According to DFT-PBEsol, YTOS (Y2Ti2O5S2) (space group I4/mmm) (P = 8 GPa) has a cell parameter a of 3.701 angstrom, a length of lattice vector c of 22.25 angstrom, a density of 4.550 g/cm^3, a mean nearest-neighbour distance of 2.113 angstrom, a shortest O–neighbor distance in the first coordination shell of 1.779 angstrom and a maximum first-shell O–neighbour separation r_max of 1.909 angstrom. In experiments on Y2Ti2O5S2 (I4/mmm) at ambient pressure, a = 3.77, c = 22.806 Å (powder diffraction).

At the PBE0@PBE level, Pb3Ge3WO12 (space group R3) (-1% biaxial strain in the (0001) plane) shows a computed Eg of 5.58 eV.

At the DFT-r2SCAN level, the titanium indium nitride TiInN2 (space group P4/mmm) shows a formation energy per atom of -0.62 eV per atom.

According to DFT-PBE, the thallium bismuth iodide TlBiI4 (space group Cmmm) has a directionally averaged hole effective mass (harmonic mean) of 0.414 m₀.

According to DFT-PBE, the scandium iron germanide ScFeGe (space group P-62m) (without spin polarization) has a cell parameter a of 6.729 angstrom, a length of lattice vector c of 3.517 angstrom, a density of 6.265 g/cm^3 and a mean nearest-neighbour distance of 2.549 angstrom. When ScFeGe (P-62m) is measured, a = 6.547 Å.

At the PBE0 level, ScInGa2O6 (space group R3) (-1.5% biaxial strain in the (0001) plane) shows a computed Eg of 5.36 eV.

At the DFT-PBEsol level, Sb2Si2O7 (space group Fd-3m) shows a Poisson's ratio (Hill) of 0.313, a vL (polycrystal) of 7.660 km s⁻¹, an aggregate shear-wave velocity VS of 3.996 km s⁻¹ and a Debye temperature from elastic constants of 608.3 K.

According to HSE06@PBE, ZnSiSe3 (space group Cm) (P = 2 GPa) has a computed Eg of 1.09 eV.

According to DFT-PBEsol, InAsNi2O6 (space group R3) (in the unit cell of InSbNi2O6) has a maximum site-projected spin moment of 1.413 μ_B.

According to DFT-PBE, SnGe4S5 (space group I4/mmm) (in the unit cell of SnGe4Se5) has a mean nearest-neighbour distance of 2.529 angstrom and an avg. NN distance at the S site (6 neighbors) of 2.882 angstrom.

At the rev-vdW-DF2 level, ScInAsCl (space group R3m) shows a computed Eg (direct) of 1.515 eV.

At the DFT-PBEsol level, W2BSi (space group P-6m2) shows a cell volume per atom of 12.9 Å^3/atom.

According to revPBE, Li2ClI (space group Amm2) (in the unit cell of In2ClI) has a computed Eg (direct) of 3.589 eV.

At the DFT-PBE level, the molybdenum iridium oxide Mo3IrO8 (space group R-3) (biaxially strained by -1.6% in the (0001) plane) shows a cell volume per atom of 10.1 Å^3/atom.

According to PET-OMat-S (machine-learned potential), intermetallic AuCuSn2 (space group P-3m1) (uniaxially strained by +3.6% along [0001], zero transverse strain) has an energy difference ΔE with respect to the unstrained lattice of 10.43 meV/atom and a uniaxial stress (tension positive) of 4.025 GPa.

According to DFT-PBEsol, Cd5STe4 (space group R3m) has a cell volume per atom of 32.2 Å^3/atom.

According to DFT-r2SCAN, the scandium indium aluminum nitride Sc2In2Al3N7 (space group R3m) (biaxially strained by -2% in the (0001) plane) has a cell parameter a of 3.023 angstrom, a length of lattice vector c of 53.57 angstrom, a density of 5.859 g/cm^3, a mean nearest-neighbour distance of 2.131 angstrom, a shortest N–neighbor distance in the first coordination shell of 2.064 angstrom and a maximum first-shell N–neighbour separation r_max of 2.276 angstrom.

According to MACE-MPA-0 (machine-learned potential), Ga6NP2As3 (space group P3m1) has an arithmetic mean of the Voigt and Reuss shear moduli of 29.36 GPa, an isotropic Young's modulus in the Voigt–Reuss–Hill (VRH) scheme of 77.76 GPa, a c11 of 108.6 GPa, a c12 of 64.33 GPa, a c13 of 43.28 GPa and a c33 of 145.0 GPa.

According to DFT-PBE, CuPt-ordered In2AsSb has a cell volume per atom of 33.0 Å^3/atom.

At the DFT-PBE level, the titanium iridium silicide Ti7IrSi8 (space group Pm) (biaxially strained by +0.5% in the (001) plane) shows an electronic DOS in a window of about ±0.4 eV centered on the Fermi energy of 0.489 states/eV per atom.

At the MACE-MPA-0 (machine-learned potential) level, Al2TaNbO8 (space group C2) (remark: doubtful) shows a formation energy per atom of -2.95 eV per atom.

According to SevenNet-0 (machine-learned potential), the strontium titanium niobium oxide Sr2TiNbO6 (space group P4/mmm) (under uniaxial strain of +1.5% in the [100] direction) has a cell volume per atom of 13.1 Å^3/atom.

According to DFT-PBEsol, a two-dimensional crystal of Sc2SeTe2 has a mean nearest-neighbour distance of 2.809 angstrom, a vertical height h between the lowest and highest atoms of 6.619 angstrom, a cell parameter a of 3.950 angstrom and an avg. NN distance at the Sc site (6 neighbors) of 2.817 angstrom.

According to PET-OMat-S (machine-learned potential), intermetallic Pd3Ag3Sn2 (space group Pmm2) (sheared by +6.75% between the [010] and [100] axes) has an energy difference ΔE with respect to the unstrained lattice of 6.078 meV/atom and a shear stress τ of 1.587 GPa.

According to DFT-PBEsol, a two-dimensional crystal of titanium molybdenum telluride TiMoTe4 (+1% uniaxial strain along the shortest lattice vector) has a cell parameter a of 3.311 angstrom, a b lattice parameter of 6.436 angstrom, a mean nearest-neighbour distance of 2.729 angstrom, a vertical height h between the lowest and highest atoms of 4.169 angstrom, a shortest Ti–neighbor distance in the first coordination shell of 2.723 angstrom and a maximum first-shell Ti–neighbour separation r_max of 3.311 angstrom.

At the DFT-PBE level, HgGeSe2 (space group Pmn21) (+2.4% biaxial strain in the (001) plane) (remark: doubtful: it relaxed to a cell whose proportions differ from the given one's by over 8%) shows a computed Eg of 0.43 eV.

According to rev-vdW-DF2, cotunnite-type stannous chloride (space group Pnma) (biaxially strained by +4.5% in the (100) plane) has a cell parameter a of 7.431 angstrom, a b lattice parameter of 4.580 angstrom, a length of lattice vector c of 9.601 angstrom, a density of 3.854 g/cm^3, a mean nearest-neighbour distance of 2.733 angstrom and a shortest Sn–neighbor distance in the first coordination shell of 2.680 angstrom. In the lab, SnCl2 (Pnma) shows a = 7.793, b = 4.43, c = 9.207 Å (diffraction, on the paper's own axes). In the lab, unstrained SnCl2 (orthorhombic, Pnma) shows a density of 3.95 g/cm³ (298 K).

According to MACE-MPA-0 (machine-learned potential), YLaTaNbO8 (space group P2) has a lowest optical phonon frequency at Γ (imaginary shown as negative) of 106.2 cm⁻¹.

According to DFT-PBEsol, the cadmium zinc niobium sulfide CdZnNb2S7 (space group C2) (biaxially strained by +0.75% in the (001) plane) (remark: doubtful) has an effective mass of electrons of 1.21 m₀.

According to DFT-PBE, MoRe2O9 (space group P4/mmm) has a cell volume per atom of 13.5 Å^3/atom.

According to PET-OMat-S (machine-learned potential), ZrSi7C5Ge3 (space group Pm) has a formation energy per atom of 0.11 eV per atom.

At the HSE06@PBE level, Hf3S4Se2 (space group P3m1) shows a computed Eg of 1.31 eV.